Within HSE06@PBE, Re<sub>2</sub>O<sub>4</sub>Cl<sub>5</sub> (P1) (+1.5% biaxial strain in the (001) plane) is found to have a highest spin magnetic moment among all atomic sites of 0.679 Bohr magnetons.
Within r2SCAN meta-GGA, MnWO3F2 (Cmcm) is found to have a highest spin magnetic moment among all atomic sites of 4.580 Bohr magnetons.
Within revTPSS, NaCrO<sub>2</sub> (C2/m) (at 12 GPa) is found to have a highest spin magnetic moment among all atomic sites of 2.672 Bohr magnetons.
KNiGeO<sub>4</sub> (Cc) was studied in r2SCAN meta-GGA, where its highest spin magnetic moment among all atomic sites equals 1.970 Bohr magnetons.
HgVF<sub>4</sub> (I4<sub>1</sub>md) was studied in PBE+U, where its highest spin magnetic moment among all atomic sites equals 1.940 Bohr magnetons.
Within r2SCAN meta-GGA, AgCuCr2Se4 (Cm) (+3% biaxial strain in the (001) plane) is found to have a highest spin magnetic moment among all atomic sites of 3.118 Bohr magnetons.
As measured, MnPSe3 (R-3) at ambient pressure has an ordered moment of 4.74 μB (for Mn, 4.2 K, neutron powder diffraction). MnPSe<sub>3</sub> (R-3) (at 2 GPa) was studied in rev-vdW-DF2, where its highest spin magnetic moment among all atomic sites equals 4.062 Bohr magnetons.
Cu<sub>4</sub>MnF<sub>7</sub> (F-43m) was studied in r2SCAN meta-GGA, where its highest spin magnetic moment among all atomic sites equals 4.430 Bohr magnetons.